| Crystal | Symmetry | System | observed | Method | Volume per atom [Å^3/atom] |
|---|---|---|---|---|---|
| trigonal TiW3Al2C2 | P3m1 | - | - | MACE-MPA-0 (machine-learned potential) | 13.3 |
| hexagonal Mg2PrCu9 | P6_3/mmc | - | - | MACE-MPA-0 (machine-learned potential) | 15.2 |
| Pt | Fm-3m | at 15 GPa | Pt (Fm-3m) at ambient pressure: volume 15.09 Å³/atom (diffraction) | PBE | 14.7 |
| In2GaAlO6 | P-6m2 | - | - | LDA | 11.0 |
| monoclinic ordered Mg0.25Zn0.75S | Cm | - | - | MACE-MPA-0 (machine-learned potential) | 21.0 |
| domeykite (Cu3As) | - | - | volume 13.91 Å³/atom (diffraction) | LDA | 13.0 |
| Ga3PAs2 | Cm | - | - | PBEsol | 21.8 |
| rhombohedral GaAlO3 | R32 | (10-10) biaxial strain, ε = -3.6% | - | MACE-MPA-0 (machine-learned potential) | 8.9 |